GaAl₃Sb₂As₂ [Fmm2], Ge replacing Ga, substitution level 1/4 | DFT-PBE | length of lattice vector a: 8.450 Å | cell parameter along the b axis: 8.538 Å | unit-cell parameter c: 11.97 Å | mean distance between the dopant and its 4 nearest neighbours: 2.652 Å | change in average atomic volume: 0.695 %
PtSnS₃Se [Pm], Ga replacing Sn, substitution level 1/4 | SevenNet-l3i5+D3(BJ) (machine-learned potential) | substitution energy: -0.1 eV
Ge₁₁Si [P1], neutral Ge vacancy (site 5 of 11), 24 atoms/cell | DFT-PBE (remark: doubtful) | M_tot per cell: 0.101 μB | largest local magnetic moment (spin contribution): 0.019 μB
Sn₈AuNi(0 1 0) surface [C222], 17.1 Å thick film | DFT-PBEsol | calculated band gap: 0.0 eV
AlInAsSb [P3m1], Pb replacing In, substitution level 1/9 | HSEsol | M_tot per cell: 1 μB | largest local magnetic moment (spin contribution): 0.037 μB
LaFeSi [P4/nmm], (100) surface, 6.1 Å film | DFT-PBEsol (remark: doubtful) | electronic DOS in a window of about ±0.2 eV centered on the Fermi energy: 1.280 states/eV per atom
BC8 Ge, substitutional Sb, x_Sb = 12.5% | SCAN | electronic DOS in a window of about ±0.4 eV centered on the Fermi energy: 0.343 states/eV per atom
MoWV2O8 [P1] | DFT-r2SCAN | formation energy per atom: -2.4 eV/atom
PdPtSi₂(1 0 0) surface [Pmn2₁], 5.4 Å thick film | PET-OMat-S (machine-learned potential) | surface energy per unit area: 1.3 J m⁻²
CaC₂ [Cmcm] | DFT-PBE | formation energy per atom: -0.1 eV/atom; vs measured: CaC2 (C11, I4/mmm): formation enthalpy = -59.8 kJ/mol (298 K)
Cs₃HF₂(0 0 1) surface [Immm], 12.8 Å thick film | HSE06@PBE | CBM depth below vacuum: 0.6 eV
MoSeTe [P-6m2], neutral Te vacancy, 24-atom cell | rev-vdW-DF2 | average displacement of first-nearest-neighbor atoms away from the defect site: -0.096 Å | largest atomic shift in the host crystal: 0.127 Å
Si₄GeC₃ [P4̄3m], N replacing Ge, substitution level 1/4 | DFT-r2SCAN (remark: doubtful: it includes the strain energy of another functional's geometry) | substitution energy: -4.8 eV
A15 GaNb₃ | RPBE | calculated band gap: 0.0 eV; vs measured: band gap = 0 eV (a metal, no gap)
BaAsBr(0 1 0) surface [Cc], 4.9 Å thick film | DFT-PBEsol (remark: doubtful: the cells may differ in a second way, such as a distortion that only some of them made, so their differences needn't come from the stated change) | vacuum work function: 4.3 eV
In3GaSb4 [P3m1], Te substituting for Sb (site 3 of 4), 25% Te | DFT-PBEsol | length of lattice vector a: 4.656 Å | unit-cell parameter c: 14.47 Å | mean distance between the dopant and its 4 nearest neighbours: 2.777 Å | change in average atomic volume: 2.543 %